First-principles data

When InSb (P4/nmm) is calculated with WC, the density of states within about 0.4 eV of the Fermi level is 0.362 states/eV per atom.

When Fe2InB2 (Cmmm) is calculated with PBEsol (remark: not the ground state), the magnetic moment is 0.39 μB/atom.

We ran HISS on Ag2O7P2 (C2/m) and found that its lowest optical phonon at the zone centre (negative if imaginary) is -48.87 cm⁻¹.

We ran rMGGAC on Al2S2Se2Sr (Cccm) and found that its hole mass (harmonic mean over directions) is 0.835 m_e.

When ordered Mg0.5Zn0.5S (I-42d) (pressurized to 3 GPa) is calculated with r2SCAN, the static dielectric constant is 7.0.

We ran r2SCAN+rVV10 on Sn2PbGeSe8 (P2/m) and found that its density of states within about 0.4 eV of the Fermi level is 0.482 states/eV per atom.

We ran WC on H6IrRbSr (F-43m) (at the lattice parameters of CsSrIrH6) and found that its calculated band gap is 3.00 eV.

When ordered Mg0.5Zn0.5S0.75Te0.25 (R3m) (+1.5% (0001) biaxial strain) is calculated with BLYP, the lowest optical phonon at the zone centre (negative if imaginary) is 27.70 cm⁻¹.

When GaGeV4 (P4/mmm) (-1% (001) biaxial strain) is calculated with AM05, the volume is 13.2 Å³/atom.

When Ti2CoRuPt2Al2 (C222) is calculated with PBEsol, the magnetic moment is 0.08 μB/atom.

We ran WC on TaMn4Pt (F-43m) and found that its volume is 12.4 Å³/atom.

We ran r2SCAN on AuBaSi3 (I4mm) and found that its resistivity at 300 K is 19.0 μΩ cm.

We ran SCAN on As4Ca3Ga2 (C2/c) (remark: doubtful: it includes the strain energy of another functional's geometry) and found that its formation energy is -0.96 eV/atom.

We ran PBEsol on NiPtAl2 (I-4m2) (remark: without LO-TO splitting) and found that its highest zone-center phonon is 375 cm-1.

When CrB-type YSi (Cmcm) is calculated with vdW-DF-cx, the density of states within about 0.2 eV of the Fermi level is 0.522 states/eV per atom and the mean Fermi velocity is 4.282 10⁵ m/s.

When CMoTi (P31m) is calculated with PBEsol, the resistivity at 300 K is 91.0 μΩ cm.

When Al2GaIn3Sb6 (P31m) is calculated with PBEsol, the formation energy is -0.07 eV/atom.

We ran PET-OMat-S (machine-learned potential) on Ag2La2SiZn (P3m1) and found that its volume is 24.2 Å³/atom.

We ran WC on CuAu-ordered CuInS2 (remark: doubtful: it includes the strain energy of another functional's geometry) and found that its formation energy is -0.51 eV/atom. Experimentally, CuInS2 (I-42d) has a formation enthalpy of -221.7 kJ/mol, or -0.5744 eV/atom.

When ordered MgS0.5Se0.25Te0.25 (I-42m) is calculated with vdW-DF3-opt2, the volume is 26.1 Å³/atom.

We ran PBEsol on InPd3Pt4 (I4/mmm) (at the lattice parameters of Pt4Pd3Al) and found that its lowest optical phonon at the zone centre (negative if imaginary) is 85.84 cm⁻¹.

We ran PBEsol on AuKSe2Zn (Cmme) and found that its formation energy is -0.65 eV/atom.

When C3HfTi5 (P31m) is calculated with SG4, the density of states within about 0.2 eV of the Fermi level is 0.726 states/eV per atom.

When Co4Fe (R-3m) is calculated with PBEsol, the volume is 10.6 Å³/atom.